Computed values

Within GGA-PBEsol, Ba2Rh4Ga2AsP [Amm2] is found to have a volume of 20.1 Å³/atom. Within r2SCAN+D3(BJ), MgGaAlO4 [Imma] is found to have a volume of 9.8 Å³/atom. Within GGA-PBEsol, cubic NbRb3Se4 [I-43m] is found to have a volume of 34.9 Å³/atom. When unstrained VNi2 (Immm) is measured, the volume is 11.57 Å³/atom (diffraction). Within MEAM (force field), Pt2Mo-type VNi2 [Immm] (+3% uniaxial strain along [001]) is found to have a volume of 12.3 Å³/atom. TiSn3Se8 [P2/m] (+3.6% uniaxial strain along [100]) was studied in rev-vdW-DF2, where its volume equals 26.0 Å³/atom. Within SevenNet-l3i5 (machine-learned potential), hexagonal Ag3LaNi2 [P6/mmm] is found to have a volume of 18.6 Å³/atom. Within HSE, rhombohedral Sr4Te3 [R-3m] (at 2 GPa) is found to have a volume of 38.6 Å³/atom. orthorhombic Cr2Fe [Cmcm] was studied in MACE-MPA-0 (machine-learned potential), where its volume equals 11.6 Å³/atom.